Crystal	Symmetry	Case	Theory	Remark	Result	experimental value
stranskiite (CuZn₂(AsO₄)₂)	-	-	r2SCAN meta-GGA	-	volume 12.0 Å³ per atom	volume 12.06 Å³/atom (diffraction)
Hg₂HfF₆	C2/c	-	HSE06 hybrid DFT	-	computed band gap 3.19 eV	-
hexagonal close-packed germanium	-	-	DFT (PBE)	-	magnetic moment 0.00 μB per atom	-
Cs2LiCo3F12	R-3m	-	r2SCAN meta-GGA	-	density 4.19 g/cm³; energy above competing phases -33 meV/atom; cohesive energy 4.10 eV/atom	-
YScCu₂Zn	P4₂/mnm	-	r2SCAN meta-GGA	-	magnetic moment 0.05 μB per atom	-
NaTl₂Bi	P4/mmm	-	r2SCAN meta-GGA	-	magnetic moment 0.00 μB per atom	-
LiMnVO₄	I4̄	-	r2SCAN+U	-	formation energy -2.32 eV per atom	-
Ta2O5	Pmmn	-	r2SCAN meta-GGA	-	bulk modulus 215 GPa	-
KNb(BO₃)₂	R3̄	-	r2SCAN+rVV10	-	magnetic moment 0.00 μB per atom	-
Ti₅In₃	P4/mmm	-	r2SCAN meta-GGA	-	formation energy -0.23 eV per atom	-
NaBa₂Cd₂Bi₄	C2/m	spin polarization neglected	r2SCAN meta-GGA	-	formation energy -0.65 eV per atom	-
FePdCl₄	C2/c	-	r2SCAN+U	the magnetic order is undecided	largest atomic moment 3.62 μB; magnetisation 0.00 T; lead of parallel spins over the best other order 0.0 meV per magnetic atom	-
AgCuF₆	P312	-	r2SCAN meta-GGA	-	density 5.00 g/cm³; cohesive energy 2.91 eV/atom	-
TiFeAs	P4/nmm	-	DFT (PBEsol)	the magnetic order is undecided	magnetic moment 0.18 μB per atom	-
MgNi₂In₃Sn₂	Amm2	spin polarization neglected	r2SCAN meta-GGA	-	density 7.34 g/cm³; cohesive energy 3.23 eV/atom; states at Fermi level 0.353 per eV per atom	-
K2LaBiSe4	P2/m	-	HSE06+D3	-	magnetic moment 0.00 μB per atom	-
NaCuOF	Pmmm	-	r2SCAN meta-GGA	-	density 4.36 g/cm³; energy above competing phases 323 meV/atom; cohesive energy 3.71 eV/atom; states at Fermi level 0.26 per eV per atom	-
Fe₃V₂O₈	C2/m	-	r2SCAN meta-GGA	-	largest atomic moment 3.52 μB; magnetisation 0.99 T; size of the spin polarisation at Fermi level 100 %; lead of parallel spins over the best other order 24 meV per magnetic atom	-
Ba₂BiO₃I	P2/m	-	HSE06 hybrid DFT	-	computed band gap 3.81 eV	-
Heusler ScAu₂Al	-	-	r2SCAN meta-GGA	-	formation energy -0.73 eV per atom	-
KBrF₂	P4/mmm	-	r2SCAN+rVV10	-	formation energy -1.84 eV per atom	-
YRuIrB₂	F222	-	DFT (PBE)	-	volume 14.6 Å³ per atom	-
K₂CaMnCl₆	R3̄	-	r2SCAN+U	-	formation energy -2.20 eV per atom	-
CaYRh₂O₆	Amm2	-	r2SCAN meta-GGA	-	computed band gap 0.34 eV	-
Sr3SiO5	I4/mcm	-	DFT (PBE)	-	formation energy -2.93 eV per atom	-
Sc₂MnSi₂	P4/mbm	-	r2SCAN meta-GGA	-	formation energy -0.73 eV per atom	-
K₄MgZnSi₂	C2/m	-	r2SCAN meta-GGA	-	volume 32.3 Å³ per atom	-
K₄Au₅Bi	C2/m	-	r2SCAN meta-GGA	-	formation energy -0.36 eV per atom	-
LiBiS₂	R3̄m	-	HSE06 hybrid DFT	-	computed band gap 1.99 eV	-
K₂PdO₂	Immm	-	r2SCAN meta-GGA	-	formation energy -1.19 eV per atom	-
TiO₂ (titanium(IV) oxide)	Fd3̄m	-	r2SCAN meta-GGA	-	density 1.83 g/cm³; cohesive energy 6.64 eV/atom	TiO2 (phase not stated): density 4.24 g/cm³ (given as specific gravity), cohesive energy 456 kcal/mol (total bonding energy per mole of formula units)
YSiF	Cmcm	-	r2SCAN meta-GGA	-	bulk modulus 105 GPa	-